Simulation summary

formula & space group & case & functional & remark & mean atomic volume [A^3/atom] & experiment \\
\hline
Hf$_{3}$GeO$_{8}$ & Pmmm & - & rev-vdW-DF2 & - & 11.8 & - \\
CaSn$_{2}$N$_{2}$ & R$\bar{3}$m & - & optB86b-vdW & - & 18.2 & - \\
LiAgHgSiSe$_{3}$Te & P1 & - & MACE-MPA-0 (machine-learned potential) & - & 27.3 & - \\
LuBr$_{2}$I & Cmcm & - & PBEsol & - & 30.6 & - \\
BaPtAs2 & Cmcm & - & PBEsol & - & 22.7 & - \\
AuAlS$_{2}$ & Pccm & - & r²SCAN+rVV10 & - & 22.1 & - \\
MgZnSe$_{2}$ & R$\bar{3}$m & - & r²SCAN+D3(BJ) & - & 19.3 & - \\
MnGa$_{4}$ & Im$\bar{3}$m & +2% biaxial strain in the (001) plane & HSE06 & - & 18.7 & - \\
Ni2PdSi2 & P4/mbm & - & GAM & - & 11.6 & - \\
Ca$_{3}$La$_{2}$ & R$\bar{3}$m & at 4 GPa & r²SCAN & - & 35.0 & - \\
WHfO$_{4}$ & Imm2 & - & r²SCAN & - & 19.7 & - \\
GeSiC2 & P-4m2 & at 2.5 GPa & GFN1-xTB (tight binding) & - & 11.6 & - \\
AgCuCdSiSe4 & I-4 & - & r²SCAN+D3(BJ) & - & 23.5 & - \\
Pd$_{3}$AlGa$_{2}$O$_{6}$ & C2/m & - & optB88-vdW & - & 11.4 & - \\
LaAg$_{2}$Al$_{2}$ & I4/mmm & - & HSEsol & - & 21.0 & - \\
pyrochlore lutetium hafnate & - & - & AM05 & - & 12.5 & - \\
SbInF$_{6}$ & R$\bar{3}$ & - & LDA & - & 14.7 & - \\
In$_{2}$TlAl$_{2}$Sb$_{5}$ & Imm2 & at 3 GPa & r²SCAN+D3(BJ) & - & 30.9 & - \\
TiIrBi & F-43m & - & WC & - & 20.3 & - \\
Ge$_{2}$SeTe & R$\bar{3}$m & - & PBEsol & - & 23.5 & - \\
Cd$_{3}$Ag & Cmmm & - & PET-OMat-S (machine-learned potential) & - & 20.9 & - \\
Pd$_{2}$CuIn & P4/mmm & - & vdW-DF-cx & - & 15.2 & - \\
Li$_{2}$TlBiI$_{4}$Br$_{2}$ & P1 & - & PBEsol+D3(BJ) & - & 33.6 & - \\
wolframite-type zinc molybdenum oxide & - & +3% uniaxial strain along [001] & LC-ωPBE & - & 10.9 & unstrained ZnMoO4 (P-1): volume 14.27 Å³/atom (diffraction) \\
CaZrP2O8 & C2/m & - & PBEsol & - & 13.2 & - \\
Cs$_{2}$PbCl$_{2}$At$_{2}$ & I4/mmm & at 1.5 GPa & PET-MAD-S 1.6 (machine-learned potential) & - & 41.9 & - \\
V2ZrTiN4 & Cmmm & - & PET-MAD-S 1.6 (machine-learned potential) & not the ground state & 9.8 & - \\
Hf2TaNi & P4/mmm & - & PBEsol & - & 17.5 & - \\
Nb$_{2}$PtAl$_{3}$ & Cmmm & - & TM & - & 15.7 & - \\
K3OI & Pm-3m & - & r²SCAN & - & 29.7 & volume 29.49 Å³/atom (diffraction) \\
Li$_{5}$CdCu$_{4}$ & Cmmm & - & PET-OMat-S (machine-learned potential) & - & 14.4 & - \\
Sb4GaNAs4 & I-4 & - & HSE06 & - & 24.3 & - \\